Computed values

NaTcO4 (space group I41/a), at 3 GPa
functional: r²SCAN
lattice constant a: 5.169 Å
lattice constant c: 11.40 Å
density: 4.031 g/cm³
mean distance to the nearest neighbour: 1.836 Å
mean distance from the Na site to its 8 nearest neighbours: 2.468 Å
measured: NaTcO4 (I41/a) at ambient pressure: a = 5.295, c = 11.747 Å (single crystal, 100 K, single-crystal X-ray diffraction)

TiTaSiGe (space group Pmm2), -1.6% biaxial strain in the (010) plane
functional: PBEsol
lattice constant a: 3.458 Å
lattice constant b: 7.735 Å
lattice constant c: 4.559 Å
density: 8.973 g/cm³
mean distance to the nearest neighbour: 2.584 Å
shortest distance from Ta to its first shell of neighbours: 2.568 Å

Sn2Si7C (space group P1), ε_biax = -2.4% in the (001) plane
functional: r²SCAN
lattice constant a: 3.730 Å
lattice constant b: 5.315 Å
lattice constant c: 10.30 Å
density: 3.817 g/cm³
mean distance to the nearest neighbour: 2.214 Å
shortest distance from Si to its first shell of neighbours: 1.912 Å

CSi2 (space group C2/m), -2.4% biaxial strain in the (100) plane
functional: PBE
lattice constant a: 11.40 Å
lattice constant b: 3.155 Å
lattice constant c: 4.773 Å
density: 2.907 g/cm³
mean distance to the nearest neighbour: 1.805 Å
shortest distance from Si to its first shell of neighbours: 1.922 Å

InGaZnO4 (space group R3m), ε_biax = +2% in the (0001) plane
functional: PBEsol
lattice constant a: 3.384 Å
lattice constant c: 25.29 Å
density: 6.234 g/cm³
mean distance to the nearest neighbour: 1.990 Å
shortest distance from O to its first shell of neighbours: 1.932 Å
longest distance from O to its first shell of neighbours: 2.216 Å
measured: InGaZnO4 (amorphous): density 5.9 g/cm³ (film, X-ray reflectivity)

BaPI (space group Cc), +0.8% biaxial strain in the (010) plane
functional: PBE
lattice constant a: 10.22 Å
lattice constant b: 5.033 Å
lattice constant c: 9.738 Å
density: 4.414 g/cm³
mean distance to the nearest neighbour: 2.878 Å
shortest distance from I to its first shell of neighbours: 2.633 Å

PtSnWSe6 (space group P3m1)
functional: rev-vdW-DF2
lattice constant a: 3.675 Å
lattice constant c: 17.59 Å
density: 7.838 g/cm³
mean distance to the nearest neighbour: 2.606 Å
shortest distance from Sn to its first shell of neighbours: 2.696 Å
longest distance from Sn to its first shell of neighbours: 2.698 Å

Zr3VN4 (space group Pm-3m)
functional: PBE
lattice constant a: 4.521 Å
density: 6.841 g/cm³
mean distance to the nearest neighbour: 2.260 Å
shortest distance from V to its first shell of neighbours: 2.260 Å
longest distance from V to its first shell of neighbours: 2.260 Å

Nb3Rh (space group Pm-3n)
functional: PBEsol
lattice constant a: 5.105 Å
density: 9.524 g/cm³
mean distance to the nearest neighbour: 2.628 Å
measured: a = 5.137 Å (A15)

NbW3C2N2 (space group Pmm2), -2% biaxial strain in the (001) plane
functional: r²SCAN
lattice constant a: 2.869 Å
lattice constant b: 5.573 Å
lattice constant c: 5.111 Å
density: 14.15 g/cm³
mean distance to the nearest neighbour: 2.163 Å
shortest distance from C to its first shell of neighbours: 2.141 Å

HfPtSe2Te2 (space group Pm), ε_biax = -4.5% in the (100) plane
functional: PBE+D3(BJ)
lattice constant a: 6.472 Å
lattice constant b: 3.662 Å
lattice constant c: 5.943 Å
density: 9.297 g/cm³
mean distance to the nearest neighbour: 2.619 Å
shortest distance from Pt to its first shell of neighbours: 2.589 Å

Ni12PbSn3 (space group P4/mmm)
functional: PBE
lattice constant a: 3.742 Å
lattice constant c: 14.97 Å